First-principles data

HfReS2Se2 (P3m1, trigonal), +3% isotropic strain within the (0001) plane
functional: PBE+D3(BJ)
volume: 22 Å³ per atom

2H-CuAlO2, -1.5% strain applied along the [0001] axis
functional: PBEsol
lowest q = 0 optical phonon frequency ν_opt (minus sign if imaginary): 66.09 cm⁻¹

Zn2As2O7 (C2/m, monoclinic)
functional: PBE+D3(BJ)
calculated VBM–CBM gap: 1.9 eV

GaAlInN3 (P3m1, trigonal)
functional: PET-MAD-S 1.6 (machine-learned potential)
remark: without LO-TO splitting
highest Γ-point phonon frequency: 688 cm⁻¹

Hf2CN (R-3m, rhombohedral)
functional: LDA
D_calc: 13.73 g cm⁻³
⟨dNN⟩: 2.259 Å
a: 3.201 Å
c lattice constant: 15.67 Å
avg. NN distance at the Hf site (6 neighbors): 2.263 Å

HfZrS3Se, sheet
functional: HSE06
calculated VBM–CBM gap: 1.4 eV

ordered Mg0.25Zn0.75O (P3m1, trigonal)
functional: WC
calculated VBM–CBM gap: 1.3 eV
experiment: Mg0.25Zn0.75O (alloy, wurtzite, P63mc): band gap 3.8 eV (film, 300 K, optical absorption)

BAlP2 (P-4m2, tetragonal)
functional: PBEsol
remark: without LO-TO splitting
highest Γ-point phonon frequency: 666 cm⁻¹

trigonal Te (P3221), +0.8% uniaxial strain along [11-20]
functional: PBE+D3(BJ)
remark: without LO-TO splitting
highest Γ-point phonon frequency: 127 cm⁻¹
experiment: unstrained Te (hexagonal (trigonal) tellurium, P3121): highest zone-centre phonon 141.1 cm⁻¹ (Raman)

PI3 (R-3, rhombohedral), -1.5% strain applied along the [1-100] axis
functional: r2SCAN+D3(BJ)
volume: 39 Å³ per atom

In3SbSe3Te3 (Pm, monoclinic)
functional: PBE+D3(BJ)
calculated VBM–CBM gap: 0.0 eV

InSe, nanosheet, uniaxially strained in-plane by +2.4%, normal to a shortest lattice vector, remaining dimensions unchanged
functional: PBE
remark: doubtful
harmonic mean of the directional hole effective masses: 3.303 m_0

La2AgZnSb4 (P-4m2, tetragonal)
functional: r2SCAN
volume: 27 Å³ per atom

La3Sc3Tl2C2 (P-4m2, tetragonal)
functional: PBE
remark: doubtful: it includes the strain energy of another functional's geometry
formation energy per atom: -0.4 eV atom⁻¹

In2BN3 (P3m1, trigonal)
functional: r2SCAN
volume: 12 Å³ per atom

Ta2NbN3 (Cm, monoclinic), -1.6% isotropic strain within the (001) plane
functional: LDA
calculated VBM–CBM gap: 0.0 eV